Formula; Symmetry; System; experiment; Functional; Remark; Result
Zr2C; P-3m1; -; -; MS-PBEl; -; cell volume per atom 17.4 Å^3/atom
Ru₂La₂GeSi; P4mm, No. 99; neutral interstitial Ru, 24-atom cell, chemical potentials of the pure elements; -; PBEsol; -; ΔE_f 1.23 eV
DyAsO₄; I4₁/amd, No. 141; (110) facet, 5.0 Å thick layer; -; SOGGA; -; VBM depth below vacuum 5.97 eV
RhAg6Au2; Immm; -; -; r2SCAN; -; mean Ag–neighbor distance (12 nearest neighbors) 2.883 Å
4H-SiC; P63mc; Ni substituting for Si (site 2 of 2), 1 in 16; undoped SiC (4H polytype, P63mc): band gap 3.26 eV; B1WC; -; "calculated largest energy gap near the Fermi level 0.774 eV; calculated E_gap (HOMO-LUMO) 0.000 eV"
ZnAu₁₁Ba; P1̄, No. 2; neutral Au vacancy (next to 11 Au, 1 Ba and 1 Zn), 26-atom supercell; -; r2SCAN; -; "avg. 1NN radial relaxation around the defect (+ outward, − inward) -0.042 Å; largest displacement magnitude among host-lattice atoms 0.214 Å"
Lu₆TeO₁₂; R3̄, No. 148; -; -; rev-vdW-DF2; -; orientationally averaged effective hole mass (harmonic average) 2.107 m_e
FeRuMg₂O₆; R3, No. 146; neutral Li interstitial defect, 40-atom supercell; -; HSE06; doubtful; "calculated largest energy gap near the Fermi level 1.168 eV; calculated E_gap (HOMO-LUMO) 1.168 eV; net spin magnetisation per cell 9 μB; maximum spin magnetic moment on a single atom 4.133 μB"